Simulation summary

Measurements on C12H4I4O2S4 (P-1) find a volume of 17.76 Å³/atom (300 K, diffraction). We ran r2SCAN+D3(BJ) on C12H4I4O2S4 in P-1, no. 2 and found that its mean atomic volume is 17 Å^3/atom.

We ran PET-OMat-S (machine-learned potential) on GdYSb2 in R-3m and found that its mean atomic volume is 30 Å^3/atom.

When CrRhPd6 in P4/mmm (-3% biaxial strain in the (110) plane, other dimensions held) is calculated with r2SCAN+rVV10 (remark: doubtful), the total magnetic moment per atom is 0.0 μB/atom.

When Pb6S5Se in C2/m, no. 12 is calculated with HSE06 hybrid DFT, the cell parameter a is 7.347 Å, the length of lattice vector b is 12.74 Å, the unit cell dimension c is 7.351 Å, the crystal density is 7.593 g/cm^3, the avg. NN distance rNN is 2.975 Å and the β (conventional cell) is 109.5 degrees.

When AlB2N3 in C2/m, no. 12 is calculated with r2SCAN+rVV10, the electron effective mass is 0.47 m_0.

We ran MACE-MPA-0 (machine-learned potential) on Cu10AlCo intermetallic in P-62m, no. 189 and found that its minimum optical phonon frequency ω_min at the Γ point (imaginary modes negative) is 76.00 cm⁻¹.

When Tl2MnF4 (thallium manganese fluoride) in I4/mmm, no. 139 is calculated with r2SCAN meta-GGA, the formation energy from the elements is -2.4 eV per atom.

We ran HSE12s on ordered In0.25Sc0.75N in Imm2, no. 44 and found that its calculated band gap is 2.8 eV.

We ran PBEsol+D3 on Ag2SnCl6 (silver tin chloride) in R-3, no. 148 (biaxial ε∥ = -1%, (0001) plane) and found that its calculated band gap is 1.6 eV.

When Ba2InBiO6 (barium indium bismuth oxide) in P4/mmm, no. 123 (33% unlike-species pairs, P4/mmm ordering) is calculated with r2SCAN meta-GGA, the energy difference ΔE with respect to the Fm-3m ordered configuration is 29.76 meV atom⁻¹.

We ran HSE06 hybrid DFT on Ga4Al4Sb5As3 in P3m1, no. 156 and found that its calculated band gap is 0.2 eV.

When Fe2In3 intermetallic in P-3m1, no. 164 is calculated with AM05, the total magnetic moment per atom is 0.8 μB/atom.

When Sc4RuCo3 intermetallic in P4/mmm, no. 123 is calculated with DFT-LDA, the calculated band gap is 0.0 eV.

When Fe7InN2 (iron indium nitride) in Fm-3m, no. 225 (biaxial ε∥ = -0.75%, (001) plane) is calculated with PBEsol+SOC, the electronic DOS in a window of about ±0.2 eV centered on the Fermi energy is 1.200 states/eV per atom, the highest spin moment of any atom is 2.960 μ_B and the largest absolute orbital contribution to an atom's magnetic moment is 0.087 μ_B.

When HfMo3Ti2N6 in P3m1 is calculated with MACE-MPA-0 (machine-learned potential), the shear modulus (VRH average) is 147.9 GPa, the Young's modulus (Voigt–Reuss–Hill average) is 385.1 GPa, the elastic stiffness c11 is 515.1 GPa, the elastic stiffness c12 is 202.8 GPa, the elastic stiffness c13 is 222.1 GPa and the elastic stiffness c33 is 603.8 GPa.

When Ba2SrZr3O9 in Pmm2 is calculated with HSE06 hybrid DFT, the calculated direct gap Eg,dir is 5.105 eV.

When MgAu2F8 (magnesium gold fluoride) in I422, no. 97 is calculated with DFT-LDA, the mh* (harmonic average over directions) is 1.859 m_0.

We ran PET-MAD-S 1.6 (machine-learned potential) on CsRbAgBi in Amm2 and found that its minimum optical phonon frequency ω_min at the Γ point (imaginary modes negative) is 29.43 cm⁻¹.

When CaZn2Si2 (calcium zinc silicide) in I4/mmm, no. 139 is calculated with OFR2, the calculated band gap is 0.0 eV.

When Rh7Ni2 intermetallic in P-31m, no. 162 is calculated with HISS (remark: doubtful), the mean atomic volume is 14 Å^3/atom.

We ran HSE06 hybrid DFT on Ti3Mo2Al intermetallic in P4/mmm, no. 123 and found that its mean atomic volume is 16 Å^3/atom.

When V2RhCo intermetallic in P4/mmm, no. 123 is calculated with AM05 (remark: doubtful: it includes the strain energy of another functional's geometry), the formation energy from the elements is -0.3 eV per atom.

When SrLaZnNbO6 in P1 is calculated with WC (remark: doubtful: it includes the strain energy of another functional's geometry), the formation energy from the elements is -2.9 eV per atom.

We ran DFT-LDA on ZnSc2SnO6 (zinc scandium tin oxide) in R3, no. 146 (same cell size and shape as ZnIn2SnO6) and found that its mh* (harmonic average over directions) is 1.824 m_0.